First-principles data

With GGA-PBE, we obtain for CdZnS2 in P3m1 (remark: doubtful) a mean electronic relative permittivity of 6.087 and a long-wavelength refractive index (mean over directions) of 2.467. With PBE+D3(BJ), we obtain for low cristobalite (SiO2) (under an applied pressure of 12 GPa) a mean electronic relative permittivity of 2.777. Experiment gives SiO2 (P41212) at ambient pressure an electronic permittivity of 2.2 (along c). Calculations on beta-Si3N4 with GGA-PBEsol yield a mean electronic relative permittivity of 4.329. In experiments on it, the electronic permittivity is 4. Calculations on B1 AlN with GGA-PBE yield a mean electronic relative permittivity of 5.184, a long-wavelength refractive index (mean over directions) of 2.277 and a birefringence (extraordinary less ordinary index) of 0.000. In experiments on AlN (P63mc), the electronic permittivity is 4.6 and the refractive index is 2.15 (infrared). Calculations on TaSbO5 in Pm (+3.6% axial strain along [010] at fixed cross-section) with GGA-PBE (remark: doubtful) yield a mean electronic relative permittivity of 5.179 and a long-wavelength refractive index (mean over directions) of 2.276. Calculations on sellaite (MgF2) ((001)-plane biaxial strain: +2%) with GGA-PBEsol yield a mean electronic relative permittivity of 2.021, a long-wavelength refractive index (mean over directions) of 1.422 and a birefringence (extraordinary less ordinary index) of 0.010. Experimentally, unstrained MgF2 (P42/mnm) has a refractive index of 1.38 (at 500 nm) and a size of the birefringence of 0.012 (single crystal, green light, optically positive). Experimentally, unstrained MgF2 (rutile, P42/mnm) has an electronic permittivity of 1.91. With BLYP, we obtain for B3 AlSb (remark: doubtful) a mean electronic relative permittivity of 12.70. Measurements on it find an electronic permittivity of 10.24 (cubic). Calculations on B3 AlAs with GGA-PBEsol yield a mean electronic relative permittivity of 9.593. In the lab, it shows an electronic permittivity of 8.16 (300 K).